Calculated properties

When a freestanding sheet of Sb3GaSe4Te2 (under an in-plane biaxial strain of +3%) is calculated with DFT-PBE, the energy relative to the unstrained cell is 5.822 meV/atom and the mean in-plane stress, positive in tension is 1.006 N/m. We ran rSCAN on Cd4Zn2S3Se3 [P3m1] and found that its calculated smallest direct gap is 1.230 eV. When Ba2ZrTe4 [I4/mmm] is calculated with DFT-PBE (remark: doubtful: it includes the strain energy of another functional's geometry), the energy of formation is -1.29 eV/atom. When CdZn2In2O6 [R3m] is calculated with DFT-PBEsol (remark: doubtful), the hole mass (harmonic mean over directions) is 0.930 m_e. When Al4P2AsSb [Cm] (cell parameters taken from Ga4P2AsSb) is calculated with DFT-r2SCAN, the elastic Debye temperature is 425.0 K. When Pb2TiSnO6 [I4/m] (under an applied pressure of 8 GPa) is calculated with DFT-PBEsol, the volume is 12.2 Å³/atom. We ran PET-OMAD-S (machine-learned potential) on GaB3P4 [P-43m] and found that its shear modulus (Hill average) is 94.85 GPa, its Young's modulus (Hill average) is 230.9 GPa, its elastic constant C11 is 234.2 GPa, its elastic constant C12 is 86.99 GPa, its elastic constant C44 is 112.4 GPa and its Poisson's ratio (Hill average) is 0.217. When 21R-SiC (-0.8% (10-10) biaxial strain) is calculated with PET-OMat-S (machine-learned potential), the volume is 10.3 Å³/atom. As measured, unstrained SiC (P3m1) has a volume of 10.33 Å³/atom (diffraction). When LiMg2Ag [Fm-3m] is calculated with MACE-MPA-0 (machine-learned potential), the longitudinal speed of sound in a polycrystal is 4.443 km/s, the transverse speed of sound in a polycrystal is 2.535 km/s and the elastic Debye temperature is 316.8 K. When ZrAuPb2 [P4/nmm] is calculated with PET-MAD-S 1.6 (machine-learned potential), the bulk modulus is 62 GPa. We ran MACE-MPA-0 (machine-learned potential) on In3GaS4 [Cmmm] and found that its energy of formation is -0.40 eV/atom. We ran DFT-r2SCAN on YScO3 [Imma] and found that its energy relative to the R-3c structure is -28.66 meV/atom. We ran RPBE on SnSiO4 [F-43m] and found that its calculated band gap is 2.89 eV. We ran PET-OMAD-S (machine-learned potential) on InBN2 [P3m1] and found that its elastic constant C11 is 89.07 GPa, its elastic constant C12 is 257.5 GPa, its elastic constant C13 is 109.5 GPa, its elastic constant C33 is 544.0 GPa and its elastic constant C44 is 61.80 GPa. When TaNb5C6 [P-6m2] is calculated with DFT-r2SCAN, the volume is 11.6 Å³/atom. We ran DFT-PBE on LiZnPO4 [Pnma] and found that its calculated smallest direct gap is 4.465 eV. When Sb2TeSe [P3m1] is calculated with PBE+D3(BJ), the energy of formation is -0.17 eV/atom. When a freestanding sheet of MoSeTe (-3% uniaxial strain along the shortest lattice vector) is calculated with DFT-PBE (remark: doubtful), the electron affinity is 3.43 eV. When MnFe [Pm-3m] ([111] axis strained uniaxially by +3%) is calculated with DFT (LDA), the density of states within about 0.2 eV of the Fermi level is 1.212 states/eV per atom, the mean Fermi velocity is 2.934 10⁵ m/s, the spin polarisation near the Fermi level is 50.72 % and the largest spin moment on one atom is 1.643 μB. When AuPd2Ge [Fm-3m] is calculated with DFT-PBE, the volume is 16.2 Å³/atom. We ran DFT-PBEsol on In2Pb [Fm-3m] and found that its lowest optical phonon at the zone centre (negative if imaginary) is 81.38 cm⁻¹. We ran PET-OMat-S (machine-learned potential) on MoMn [P4/mmm] and found that its volume is 13.4 Å³/atom. We ran DFT-PBEsol on TiSiN2O [Cc] (remark: doubtful) and found that its hole mass (harmonic mean over directions) is 1.919 m_e. When GaBN2 [P3m1] is calculated with r2SCAN+rVV10, the volume is 12.7 Å³/atom. When Mg2GeSiN4 [Pc] (+1% uniaxial strain along [100]) is calculated with PET-OMAD-S (machine-learned potential), the energy relative to the unstrained cell is 0.866 meV/atom and the uniaxial stress, positive in tension is 2.482 GPa. We ran DFT-PBEsol on Nb2GeO6 [P-3m1] (remark: without LO-TO splitting) and found that its top optical phonon is 716 cm-1. We ran DFT-PBE on Cd2ZnSeTe2 [P3m1] (+0.75% (0001) biaxial strain) and found that its mean electron mass is 0.06 m_e. When omega-phase Zr is calculated with MEAM (force field), the bulk modulus is 93 GPa. Experimentally, Zr (P6/mmm) has a bulk modulus of 104 GPa (ultrasonic interferometry at 6.9-10.9 GPa). We ran rSCAN on V2O2Se [I41md] (at 3 GPa) (remark: doubtful) and found that its volume is 14.8 Å³/atom. When NiPSe3 [R3] is calculated with rev-vdW-DF2, the largest spin moment on one atom is 0.890 μB. When Ti2SiGeO8 [Immm] (+1.5% (001) biaxial strain) is calculated with DFT-r2SCAN, the mean electron mass is 0.71 m_e. We ran DFT-PBEsol on Mg2ZnCdO4 [P-4m2] ([110] axis strained uniaxially by -1%) and found that its volume is 12.8 Å³/atom.